vacancy-ordered double perovskite caesium zirconium chloride / DFT-HSE06 / computed minimum direct band gap: 4.97 eV; vs measured: Cs2ZrCl6 (Fm-3m): optical gap 4.77 eV (nanostructure, UV-visible absorption onset)
Sr2PI (R-3m) / PET-OMAD / isochoric thermal pressure coefficient γ_V (ML potential, 300 K): 1.89 MPa/K
Ca2PI (R-3m) / r²SCAN+rVV10 / magnetization M: 0.0 μ_B/atom
Sr2SbI (R-3m) / DFT-HSE06 / computed minimum direct band gap: 2.01 eV
thallium lanthanum selenide TlLaSe2 (R-3m) / DD-r²SCANH with spin-orbit coupling / lowest direct band-to-band transition energy minus band gap in DD-r2SCANH: 0.50 eV
silver magnesium iodide Ag2MgI4 (I-42m) / a fit to the RPA's screening (on r²SCAN's bands) / range-separation parameter μ: 1.14 Å⁻¹
K2PtCl6-type rubidium hexachlorohafnate / r²SCAN+rVV10 / calculated density: 3.70 g/cm³ / energy relative to the most stable decomposition products: -108 meV/atom / cohesion energy: 4.16 eV/atom
LaRh5Si2 (I4/mmm) / DFT-r2SCAN / magnetization M: 0.0 μ_B/atom
vacancy-ordered double perovskite caesium hafnium chloride / r²SCAN+rVV10 / magnetization M: 0.0 μ_B/atom
RhBi (Pnma) / DFT-r2SCAN / modulus of elasticity in shear: 45 GPa / elastic modulus: 120 GPa
thallium lutetium telluride TlLuTe2 (R-3m) / r²SCAN+rVV10 / magnetization M: 0.0 μ_B/atom
beryllium gallium selenide BeGa2Se4 (I-42m) / DFT-r2SCAN / calculated density: 4.90 g/cm³ / energy relative to the most stable decomposition products: -10 meV/atom / cohesion energy: 3.58 eV/atom
parkerite-type Rh3Bi2Se2 / DFT-r2SCAN / calculated density: 9.90 g/cm³ / energy relative to the most stable decomposition products: 41 meV/atom / cohesion energy: 4.07 eV/atom / DOS(E_F): 0.40 per eV per atom
lithium bismuth selenide LiBiSe2 (R-3m) / DD-r²SCANH with spin-orbit coupling / lowest direct band-to-band transition energy minus band gap in DD-r2SCANH: 0.00 eV
vacancy-ordered double perovskite Rb2HfBr6 / DFT-HSE06 / computed minimum direct band gap: 4.27 eV
Rb2ZrBr6 (Fm-3m) / DFT-HSE06 / computed band gap: 3.8 eV